{"formula": "AuBe5-type Ni5Zr", "xc": "BEEF-vdW", "spin contribution to the Zr magnetic moment [μ_B]": 0.04, "spin contribution to the Ni magnetic moment [μ_B]": 0.36}
{"formula": "inyoite (CaB3O3(OH)5·4H2O)", "xc": "r2SCAN+D4", "unit-cell parameter a [Å]": 8.274, "b [Å]": 11.943, "lattice parameter c [Å]": 10.522, "lattice angle β [deg]": 114.33}
{"formula": "Tl3CuNb2Se12 (thallium copper niobium selenide)", "sg": "P21/c, monoclinic", "xc": "HSEsol", "ΔHf [eV/atom]": -0.53}
{"formula": "rock-salt silver monochloride", "sg": "Fm-3m, cubic", "xc": "r2SCANh", "C33 [GPa]": 69.3, "C44 [GPa]": 6.2, "C66 [GPa]": 6.2, "measured": "C44 = 6.3 GPa (NaCl type, single crystal, 298 K)"}
{"formula": "scheelite-type barium molybdate(VI)", "sg": "I41/a, tetragonal", "case": "structure relaxed at the r²SCAN level", "xc": "r2SCANh", "theoretical energy gap [eV]": 5.35, "measured": "optical gap = 4.3 eV (scheelite, powder, solid-state synthesis at 900 C, crystallite size 154 nm, UV-Vis absorption)"}
{"formula": "zinc-blende ZnSe", "xc": "BEEF-vdW, with its ensemble's spread", "ΔHf [eV/atom]": -0.72, "measured": "formation enthalpy = -168 kJ/mol, or -0.871 eV/atom (cubic)"}
{"formula": "antifluorite dipotassium sulfide", "xc": "LDA", "ΔHf [eV/atom]": -1.15, "measured": "formation enthalpy = -376 kJ/mol, or -1.3 eV/atom (298 K)"}
{"formula": "pyrite-type silicon diarsenide", "xc": "rVV10", "ΔHf [eV/atom]": 0.12, "measured": "SiAs2 (Pbam): formation enthalpy = -11.1 kJ/mol (298 K, direct synthesis drop calorimetry)"}
{"formula": "zinc-blende aluminium arsenide", "sg": "F-43m, cubic", "xc": "vdW-DF-cx", "TO phonon wavenumber at the Brillouin zone centre [cm^-1]": 352, "measured": "zone-centre TO phonon = 361.7 cm⁻¹ (zincblende, 300 K)"}
{"formula": "cubic sodium wolframate", "xc": "PBEsol", "ΔHf [eV/atom]": -2.17, "measured": "formation enthalpy = -1545 kJ/mol (reaction calorimetry)"}
{"formula": "thallium tetrathiophosphate (Tl3PS4)", "sg": "Pnma, orthorhombic", "xc": "MS2", "unit-cell parameter a [Å]": 8.883, "b [Å]": 10.804, "lattice parameter c [Å]": 9.070, "measured": "a = 8.733, b = 10.849, c = 8.959 Å (diffraction, on the paper's own axes)"}
{"formula": "orthorhombic palladium diselenide", "xc": "vdW-DF2", "cell volume per atom [Å³/atom]": 25.9, "measured": "volume = 21.20 Å³/atom (diffraction)"}
{"formula": "hexagonal CrH", "sg": "P63/mmc", "xc": "HSE06", "ΔHf [eV/atom]": 0.01, "measured": "formation enthalpy = -6 kJ/mol (298 to 423 K)"}
{"formula": "sodium trihydrogen selenite (NaH3Se2O6)", "sg": "P21/c, monoclinic", "case": "structure relaxed at the r²SCAN level", "xc": "DD-RSH-CAM with spin-orbit coupling", "theoretical minimum vertical gap between the valence and conduction bands [eV]": 8.25, "measured": "optical gap = 4.9 eV (single crystal, 298 K, approximate value, optical absorption edge)"}
{"formula": "Pb2MnO4", "sg": "P-421c", "xc": "r2SCAN", "spin contribution to the Mn magnetic moment [μ_B]": 2.47}
{"formula": "bismuth tellurium chloride (BiTeCl)", "sg": "P63mc, hexagonal", "xc": "HSE06", "theoretical minimum vertical gap between the valence and conduction bands [eV]": 2.17, "measured": "band gap = 0.77 eV (an absorption edge that doping may raise slightly, at 5 K, by infrared transmission, on thin flakes)"}
{"formula": "brucite Mg(OH)2", "sg": "P-3m1", "xc": "BEEF-vdW, Reuss's bound, as under hydrostatic pressure", "bulk modulus B0 [GPa]": 19, "measured": "bulk modulus = 40 GPa (brucite, 298 K)"}
{"formula": "iron(II) metasilicate orthopyroxene", "xc": "PBE0", "polycrystalline shear modulus G [GPa]": 50.8, "isotropic Young's modulus [GPa]": 125, "ν_iso": 0.227, "C11 [GPa]": 131, "C12 [GPa]": 45.8, "C13 [GPa]": 25.0, "measured": "shear modulus = 52 GPa (ferrosilite, 298 K, Voigt-Reuss-Hill average), Poisson's ratio = 0.28 (295 K, Voigt-Reuss-Hill average of measured elastic constants)"}
{"formula": "Cs2ZnGe3Se8", "sg": "P212121", "case": "on the r2SCAN+rVV10 structure", "xc": "HLE17", "theoretical energy gap [eV]": 1.80, "measured": "band gap = 2.31 eV (orthorhombic)"}
{"formula": "iridium trisilicide (IrSi3)", "sg": "P63mc, hexagonal", "xc": "optB86b-vdW", "unit-cell parameter a [Å]": 4.774, "lattice parameter c [Å]": 6.364, "measured": "a = 4.35, c = 6.63 Å (hexagonal)"}
{"formula": "yttrium dialuminide (YAl2)", "sg": "Fd-3m, cubic", "xc": "revPBE+D3", "unit-cell parameter a [Å]": 7.745, "measured": "a = 7.86 Å (MgCu2 type (C15))"}
{"formula": "beta-pyrochlore Os2RbO6", "xc": "PBE", "ΔHf [eV/atom]": -1.23}
{"formula": "Ti2AlN (titanium aluminum nitride)", "sg": "P63/mmc, hexagonal", "xc": "PBE+D3", "bulk modulus B0 [GPa]": 169, "measured": "bulk modulus = 169 GPa (MAX phase)"}
{"formula": "Magnéli phase V5O9", "sg": "P-1, triclinic", "xc": "PBE+D3", "cell volume per atom [Å³/atom]": 10.0, "measured": "volume = 9.99 Å³/atom (diffraction)"}